Simulation summary

Experiment gives unstrained NiAs (P63/mmc) a volume of 14.07 Å³/atom (diffraction). Calculations on nickeline (NiAs) (space group P63/mmc) (+3% biaxial strain in the (10-10) plane) with revTPSS yield a cell volume per atom of 14.2 A^3/atom. With r2SCAN meta-GGA, we obtain for Zn8S5Se2Te (space group P3m1) (biaxial ε∥ = -0.75%, (0001) plane) a median ħω of optical transitions of 6.230 eV, an E(ε) − E(0) of 1.196 meV/atom and a half-trace of the in-plane stress tensor (compression negative) of -1.089 GPa.